Calculated properties

hexagonal Co<sub>9</sub>NiIr<sub>2</sub> (No. 189) by HSE06 hybrid DFT → theoretical band gap 0.00 eV
rhombohedral bismuth sulfide (No. 167), +1.6% strain applied along the [0001] axis by AM05 → volume 27.6 Å³ per atom; vs measured: unstrained Bi2S3 (Pnma): volume = 25.36 Å³/atom (diffraction)
monoclinic ZnCdSn<sub>3</sub>O<sub>8</sub> (No. 8), +0.5% strain applied along the [010] axis by DFT (PBEsol) → volume 13.1 Å³ per atom
rhombohedral Mg<sub>2</sub>HgZnS<sub>4</sub> (No. 160) by HSE06 hybrid DFT → theoretical smallest direct gap 2.122 eV
Ba2MgP2 (Cmc21) by r2SCAN meta-GGA → hole mass (harmonic mean over directions) 0.568 m_e
orthorhombic Sr<sub>2</sub>ZnO<sub>3</sub> (No. 71) by r2SCAN meta-GGA → volume 14.6 Å³ per atom
trigonal Li<sub>3</sub>YSc<sub>2</sub>S<sub>3</sub>Te<sub>3</sub> (No. 157), +1.6% biaxial strain parallel to (10-10) by PET-OMAD-S (machine-learned potential) → lowest optical phonon at the zone centre (negative if imaginary) 57.48 cm⁻¹
rhombohedral ordered CdSe<sub>0.6</sub>Te<sub>0.4</sub> (No. 160) by r2SCAN+D3(BJ) → volume 30.8 Å³ per atom
TaAlCu4 (F-43m) by RPA@r2SCAN → formation energy 0.07 eV per atom
Zn4Se3Te (I-42m) by DFT (PBEsol) → formation energy -0.59 eV per atom
hexagonal Ti<sub>4</sub>GaPb (No. 187) by PET-MAD-S 1.6 (machine-learned potential) → elastic constant C44 44.72 GPa, Poisson's ratio (Hill average) 0.297, longitudinal speed of sound in a polycrystal 4.880 km/s, transverse speed of sound in a polycrystal 2.621 km/s, elastic Debye temperature 334.8 K
tetragonal Pd<sub>3</sub>Zn (No. 139) by HSE06 hybrid DFT (remark: without LO-TO splitting) → highest zone-center phonon 213 cm⁻¹